{"compound": "tetragonal yttrium oxyselenide", "space_group": "#139", "method": "WC", "remark": "doubtful: it includes the strain energy of another functional's geometry", "formation enthalpy [eV atom⁻¹]": -3.25}
{"compound": "orthorhombic BaSrHfZrO6", "space_group": "#47", "method": "r2SCAN meta-GGA", "formation enthalpy [eV atom⁻¹]": -3.60}
{"compound": "CuMn4AlSe8", "space_group": "F-43m", "method": "GGA-PBE", "formation enthalpy [eV atom⁻¹]": -0.49}
{"compound": "orthorhombic AlB5N6", "space_group": "#38", "method": "MACE-MPA-0+D3(BJ) (machine-learned potential)", "formation enthalpy [eV atom⁻¹]": -1.10}
{"compound": "trigonal GeSSe", "space_group": "#156", "method": "rev-vdW-DF2", "formation enthalpy [eV atom⁻¹]": -0.23}
{"compound": "orthorhombic AlB2As3", "space_group": "#38", "method": "PBE+D3(BJ)", "formation enthalpy [eV atom⁻¹]": 0.60}
{"compound": "orthorhombic NbW3Si8", "space_group": "#65", "method": "DFT-LDA", "remark": "doubtful: it includes the strain energy of another functional's geometry", "formation enthalpy [eV atom⁻¹]": -0.47}
{"compound": "HfNbC2", "space_group": "P4/mmm", "method": "r2SCAN+rVV10", "formation enthalpy [eV atom⁻¹]": -0.96}
{"compound": "Ni2Cu3", "space_group": "C2/m", "method": "optB88-vdW", "remark": "doubtful: it includes the strain energy of another functional's geometry", "formation enthalpy [eV atom⁻¹]": 0.02}
{"compound": "Mg3Er2Co2", "space_group": "Pnma", "method": "GGA-PBE", "formation enthalpy [eV atom⁻¹]": -0.09}
{"compound": "Ru2PdNiSi8", "space_group": "P2/m", "method": "DFT-LDA", "remark": "doubtful: it includes the strain energy of another functional's geometry", "formation enthalpy [eV atom⁻¹]": -0.37}
{"compound": "MoB2", "space_group": "P63/mmc", "method": "rVV10", "remark": "doubtful: it includes the strain energy of another functional's geometry", "formation enthalpy [eV atom⁻¹]": -0.37, "experiment": "MoB2 (hexagonal, P6/mmm): formation enthalpy -96.2 kJ/mol (298 K)"}
{"compound": "rhombohedral ZrSi5C4Ge2", "space_group": "#146", "method": "r2SCAN meta-GGA", "formation enthalpy [eV atom⁻¹]": -0.01}
{"compound": "trigonal Sn3S4Se2", "space_group": "#156", "method": "DFT-LDA", "remark": "doubtful: it includes the strain energy of another functional's geometry", "formation enthalpy [eV atom⁻¹]": -0.43}
{"compound": "hexagonal MgNi4PbSi2", "space_group": "#187", "method": "GGA-PBEsol", "formation enthalpy [eV atom⁻¹]": -0.35}
{"compound": "orthorhombic CoPd2Si6", "space_group": "#71", "method": "DFT-LDA", "formation enthalpy [eV atom⁻¹]": -0.42}
{"compound": "TaAs2", "space_group": "I4/mmm", "method": "PBE+D3(BJ)", "formation enthalpy [eV atom⁻¹]": -0.33}
{"compound": "orthorhombic FeCoB", "space_group": "#38", "method": "PET-OMat-S (machine-learned potential)", "formation enthalpy [eV atom⁻¹]": -0.28}
{"compound": "trigonal CdZn5O6", "space_group": "#156", "method": "GGA-PBE", "formation enthalpy [eV atom⁻¹]": -1.32}
{"compound": "ScAlSb2", "space_group": "P3m1", "method": "GGA-PBEsol", "formation enthalpy [eV atom⁻¹]": -0.19}
{"compound": "monoclinic AuCu3Sn4", "space_group": "#12", "method": "GGA-PBE", "remark": "doubtful: it includes the strain energy of another functional's geometry", "formation enthalpy [eV atom⁻¹]": -0.06}
{"compound": "tetragonal NaScSn2O6", "space_group": "#121", "method": "SevenNet-l3i5 (machine-learned potential)", "formation enthalpy [eV atom⁻¹]": -1.95}
{"compound": "BiScO3", "space_group": "R3c", "method": "DFT-LDA", "remark": "doubtful: it includes the strain energy of another functional's geometry", "formation enthalpy [eV atom⁻¹]": -2.72}
{"compound": "monoclinic tungsten trioxide", "space_group": "#14", "method": "GGA-PBEsol", "formation enthalpy [eV atom⁻¹]": -2.21, "experiment": "formation enthalpy -842.9 kJ/mol"}